Computed values

- Ga3AlN4 (P-4m2): PET-OMAD-S (machine-learned potential) volume 11.2 Å³ per atom
- orthorhombic Fe2Co3Ni3 (Fmmm), -4.5% uniaxial deformation along [010]: EAM (force field) volume 11.1 Å³ per atom
- orthorhombic Fe3B2O6 (Pnnm): PBE+U volume 10.3 Å³ per atom
- orthorhombic Pd2GeSi (Pmc21): PBEsol volume 15.4 Å³ per atom
- tetragonal TiSiO4 (titanium orthosilicate) (I-4): rigid-ion Morse (force field) volume 20.0 Å³ per atom
- trigonal Nb2WCN2 (P3m1), +0.8% uniaxial deformation along [0001]: SevenNet-0 (machine-learned potential) volume 11.2 Å³ per atom
- Hf3NbN4 (R-3m), -1% biaxial strain in the (0001) plane: PBE volume 11.3 Å³ per atom
- orthorhombic AlAg2Ni (Pmm2), at p = 12 GPa: PET-OMat-S (machine-learned potential) volume 14.0 Å³ per atom
- orthorhombic In2Al2PAs3 (Pmm2): PBEsol volume 24.7 Å³ per atom
- monoclinic HfW2TiO8 (Pm), -3% uniaxial deformation along [010]: PET-OMat-S (machine-learned potential) (remark: doubtful: it relaxed to a cell whose proportions differ from the given one's by over 8%) volume 11.9 Å³ per atom
- shcherbinaite (vanadium pentoxide): LDA (remark: doubtful: it relaxed to a cell whose proportions differ from the given one's by over 8%) volume 11.7 Å³ per atom [measured: volume 12.91 Å³/atom (diffraction)]
- hexagonal In2TeSe (P-6m2): rev-vdW-DF2 volume 33.2 Å³ per atom
- trigonal Ru3Ir (P-3m1), +2% (11-20) biaxial strain: PET-OMat-S (machine-learned potential) volume 14.4 Å³ per atom
- rhombohedral Ga7Te10 (R32), at p = 2 GPa: PET-MAD-S 1.6 (machine-learned potential) volume 30.0 Å³ per atom [measured: Ga7Te10 (R32) at ambient pressure: volume 31.10 Å³/atom (diffraction)]
- cubic SiO2 (silica) (Fd-3m), +1% (111) biaxial strain: Tersoff (force field) volume 18.4 Å³ per atom [measured: unstrained SiO2 (Fd-3m): volume 15.04 Å³/atom (diffraction)]
- rhombohedral AgLuS2 (R-3m): revTPSS volume 19.0 Å³ per atom
- trigonal Ge2Si (P3m1): revPBE volume 23.1 Å³ per atom
- cubic LiPdGa2 (Fm-3m), +0.8% (001) biaxial strain: PBEsol volume 14.2 Å³ per atom [measured: unstrained LiPdGa2 (Fm-3m): volume 13.87 Å³/atom (diffraction)]
- orthorhombic NiCu3 (Pmmm), -1.2% (001) biaxial strain: MEAM (force field) volume 11.4 Å³ per atom
- hexagonal WMo3Te8 (P-6m2), +2% uniaxial deformation along [1-100]: rVV10 volume 26.9 Å³ per atom
- cubic Ba2TiSnO6 (Fm-3m), at p = 3 GPa: rigid-ion Morse (force field) volume 13.2 Å³ per atom
- hexagonal PrMn9Bi5 (P63/mmc): PBE volume 22.5 Å³ per atom
- Ti2CGe MAX phase: SevenNet-l3i5 (machine-learned potential) volume 13.5 Å³ per atom
- monoclinic MnCuB8 (C2/m): PBEsol volume 7.7 Å³ per atom
- tetragonal Pb2SSe (P4/mmm): LAK volume 29.7 Å³ per atom
- trigonal Ge7Sn (P3m1), -3% (0001) biaxial strain: PBE volume 24.2 Å³ per atom
- PdAuSn2 (P-3m1), -1% uniaxial strain along [0001]: LAK volume 22.9 Å³ per atom
- bcc tungsten, -2% (001) biaxial strain: spline MEAM (force field) volume 15.8 Å³ per atom [measured: unstrained W (Im-3m): volume 15.85 Å³/atom (298 K, diffraction)]
- CoSi (Pmmn): PBEsol volume 10.9 Å³ per atom
- rhombohedral YAlN2 (R-3m): WC volume 11.3 Å³ per atom
- hexagonal CuIn2SnO6 (P-6m2): PBEsol volume 12.5 Å³ per atom
- B11 TiCu, -3% uniaxial deformation along [001]: EAM (force field) volume 14.8 Å³ per atom [measured: unstrained TiCu (P4/nmm): volume 14.22 Å³/atom (diffraction)]